First-principles data

| Compound | Symmetry | Case | Functional | Result | experimental value |
|---|---|---|---|---|---|
| chromium(III) nitride | I4/mmm | (110)-plane biaxial strain: +2% | MVS | density of states within about 0.4 eV of the Fermi level 0.199 states/eV per atom; largest spin moment on one atom 2.723 μB | unstrained CrN (phase not stated): ordered moment = 2.36 μB (for Cr, 4.2 K, low-temperature distorted phase, neutron diffraction) |
| Al4Au2Sc3 | C2/m | - | PBEsol+D3(BJ)-ATM | formation energy -0.68 eV per atom | - |
| carbon bisulfide | Pnma | - | HSE06+D3 | calculated smallest direct gap 4.340 eV; hole mass (harmonic mean over directions) 2.147 m_e | - |
| cadmium niobate | C2/m | - | HSE06+BSE | binding energy of the lowest direct exciton 0.917 eV; energy of the lowest bright exciton 3.984 eV; refractive index at 589 nm with excitons 2.079 | - |
| alpha-cristobalite silicon(IV) oxide | - | under +1.5% shear between [001] and [110] | DD-RSH-CAM | calculated smallest direct gap 10.83 eV | unstrained SiO2 (P42/mnm): optical gap = 8.75 eV (single crystal, 290 K, optical absorption threshold) |
| Pb3CdTe4 | R-3m | - | r²SCAN+rVV10 | elastic Debye temperature 162.9 K | - |
| Ni2La3N6 | I4/mmm | 1.5 GPa | PBEsol+DMFT | largest lasting moment of a d shell in the paramagnet 0.000 μB; largest instantaneous moment of a d shell 1.105 μB; mass enhancement of the quasiparticles 1.036 | - |
| PtHfGe | Pnma | (010)-plane biaxial strain: +1% | r2SCAN | energy relative to the unstrained cell 2.986 meV/atom; mean in-plane stress, positive in tension 2.804 GPa | - |